Calculated properties

Ti4CN3 [Pm-3m], at 7.5 GPa; PET-MAD-S 1.6 (machine-learned potential) (remark: without LO-TO splitting); highest-frequency Γ mode without LO–TO splitting: 595 cm-1
paraguanajuatite (Bi2Se3), (0001) in-plane biaxial strain of +1.6%; PBE+D3(BJ); cell volume per atom: 29 Å³/atom [experiment: unstrained Bi2Se3 (R-3m): volume 28.38 Å³/atom (diffraction)]
As2Ga5P4Sb [Cm, No. 8]; PET-OMat-S (machine-learned potential); ΔE_f: -0.2 eV atom⁻¹
O6RbW2 [Fd-3m, No. 227], under biaxial strain of +1.6% in the (001) plane, other dimensions fixed; LDA (remark: doubtful: the average over energy may be far from the value at the Fermi level itself, and can even change the other way); average DOS within approximately ±0.4 eV of the Fermi level: 0.501 states/eV per atom
ReS2Se2Ti [P-6m2, No. 187], at 6 gigapascals; PBE+D3(BJ); cell volume per atom: 17 Å³/atom
Pb2Si [Imm2, No. 44], [100] axis strained uniaxially by +1.5%; GGA-PBE; average DOS within approximately ±0.2 eV of the Fermi level: 0.219 states/eV per atom; strain-induced change in total energy: 0.544 meV per atom; uniaxial stress (+ tensile, − compressive): 0.350 GPa
wurtzite InN [P63mc], -2.25% biaxial strain in the (0001) plane; GGA-PBE; lowest optical phonon frequency at Γ (imaginary shown as negative): 79.90 cm-1
orthorhombic MgN2Si; GGA-PBEsol (remark: without LO-TO splitting); highest-frequency Γ mode without LO–TO splitting: 947 cm-1 [experiment: highest zone-centre phonon 1026 cm⁻¹ (wurtzite-derived orthorhombic, powder, Raman)]
GeSi4Sn [Cm, No. 8]; r²SCAN; shortest Si–neighbor distance in the first coordination shell: 2.317 angstrom; maximum distance from Si to its first-shell neighbors: 2.604 angstrom
As2Ga3P [P3m1, No. 156], sheared by +1.12% between the [1-100] and [0001] axes; HSE06@PBE; calculated lowest direct band-gap energy E_dir: 1.598 eV
C3Si2 [R3m], +1.5% biaxial strain in the (0001) plane; revPBE; reciprocal of the direction-averaged inverse hole effective mass: 0.628 mₑ
CGeSi4Sn2 [Cm, No. 8]; revPBE+D3(BJ); average DOS within approximately ±0.2 eV of the Fermi level: 0.101 states/eV per atom
In6As3SbP2 [P31m], -2% uniaxial strain along [0001]; GGA-PBEsol; strain-induced change in total energy: 3.299 meV per atom; uniaxial stress (+ tensile, − compressive): -1.878 GPa
CsMn2P2 [I4/mmm, No. 139], (001) in-plane biaxial strain of -1.6%; GGA-PBEsol; lattice strain Δd/d_0 of the (001) planes: 1.244 %
CrMoO6 [P2_1/m, No. 11]; rev-vdW-DF2; ρ: 4.108 g cm⁻³; average nearest-neighbour interatomic distance: 1.710 angstrom; lattice parameter a: 4.041 angstrom; unit cell dimension b: 3.576 angstrom; lattice parameter c: 13.65 angstrom; ∠(a, c) of the conventional cell: 90.25 deg
AlAs6Ga5 [Cm, No. 8], (001) in-plane biaxial strain of +1%; r²SCAN; electron effective mass: 0.07 mₑ
KLaO6Ru2 [P4/mmm, No. 123]; optB88-vdW; net magnetization: 0.1 μB/atom
GeK2Li2Se4 [Fddd, No. 70]; GGA-PBE; ΔE_f: -1.0 eV atom⁻¹
B4N7Sc3 [Cm, No. 8], at 2 gigapascals; LAK; electron effective mass: 0.62 mₑ
Y2NiBiO7 [Imma]; PBE+U; cell volume per atom: 13 Å³/atom
C5Ge3Si4Sn4 [P3m1, No. 156], at 3 gigapascals; rev-vdW-DF2; volume change: -3.414 %
HfTiNbN3 [I4mm]; GGA-PBEsol; cell volume per atom: 11 Å³/atom
O6PbSrZr2 [P4/mmm, No. 123]; SCAN (remark: doubtful); reciprocal of the direction-averaged inverse hole effective mass: 1.626 mₑ
SnReS2Se2 [P3m1], +0.5% biaxial strain in the (0001) plane; PBE+D3(BJ); average DOS within approximately ±0.2 eV of the Fermi level: 0.440 states/eV per atom; strain-induced change in total energy: 0.449 meV per atom; mean biaxial stress (tension positive): 0.948 GPa
Mo3NbS7Se [P3m1, No. 156], (0001) in-plane biaxial strain of +1%; PBE+D3(BJ); cell volume per atom: 18 Å³/atom
ordered Mg0.75Cd0.25O [C2/m, No. 12]; MACE-MPA-0 (machine-learned potential); ΔE_f: -2.4 eV atom⁻¹
Pt3Si4Ti [Pm, No. 6], (001) in-plane biaxial strain of -1.5%; r²SCAN (remark: doubtful: the average over energy may be far from the value at the Fermi level itself, and can even change the other way); average DOS within approximately ±0.2 eV of the Fermi level: 0.501 states/eV per atom
ordered Na0.5Li0.5TaO3 [R3, No. 146], [1-100] axis strained uniaxially by -3%; MACE-MPA-0 (machine-learned potential); cell volume per atom: 12 Å³/atom
alpha′-CoFe, (001) in-plane biaxial strain of -1%; MEAM (force field); cell volume per atom: 12 Å³/atom [experiment: unstrained CoFe (Pm-3m): volume 11.66 Å³/atom (diffraction)]
CdSc2Se4 [Fd-3m, No. 227]; GGA-PBEsol; ρ: 4.923 g cm⁻³; average nearest-neighbour interatomic distance: 2.634 angstrom; lattice parameter a: 11.18 angstrom; average Sc-site bond length (6 nearest neighbors): 2.691 angstrom [experiment: a = 11.208 Å (experimental value from ICSD)]
vacancy-ordered double perovskite Cl6Cs2Sn [Fm-3m, No. 225]; HSEsol; calculated lowest direct band-gap energy E_dir: 3.992 eV [experiment: band gap 3.9 eV (vacancy-ordered double perovskite)]
CsPbI3 [I4/mcm]; GGA-PBEsol; cell volume per atom: 47 Å³/atom [experiment: CsPbI3 (Pnma): volume 44.51 Å³/atom (295 K, diffraction)]